Simulation summary

formula & symmetry & case & theory & result & measured \\
\hline
1T-TiSe2 & P-3m1, #164 & - & r2SCAN+rVV10 & near-Fermi-level density of states (DOS, window half-width ≈ 0.2 eV) 0.192 states/eV per atom; Fermi velocity averaged over the Fermi surface 3.395 10⁵ m/s & - \\
ordered Ge0.25Si0.75O2 & C2, #5 & - & GGA-PBE & harmonic mean of the directional hole effective masses 2.442 m_e & - \\
AlSi2TaO8 & I-4m2, #119 & - & GGA-PBE & volume per atom 10 Å^3/atom & - \\
ordered Ge0.2Si0.8C & Cm, #8 & under biaxial strain of +4.5% in the (100) plane & GGA-PBEsol & near-Fermi-level density of states (DOS, window half-width ≈ 0.2 eV) 0.107 states/eV per atom; elastic strain energy 28.75 meV/atom; avg. in-plane stress (+ = tension) 10.61 GPa & - \\
TiO2-II & Pbcn & - & GGA-PBE & theoretical Eg 2.7 eV & TiO2 (Pbcn): band gap = 3.18 eV (powder, nanostructure, valence-loss EELS and UV-VIS diffuse reflectance) \\
CsSrBr3 & Pnma, #62 & under biaxial strain of +2% in the (001) plane & GGA-PBE & a 8.723 Å; b-axis length 12.15 Å; c lattice constant 8.122 Å; density ρ 3.550 g/cm³; average distance from each atom to its closest neighbor 3.203 Å; shortest Cs nearest-neighbour distance 3.734 Å & - \\
TiMoCN & R3m & - & MACE-MPA-0 (machine-learned potential) & lowest Γ-point phonon frequency excluding acoustic modes (imaginary reported as negative) 55.40 cm⁻¹ & - \\
Zn2In2O5 & P63/mmc, #194 & - & PBEsol+D3 & volume per atom 13 Å^3/atom & - \\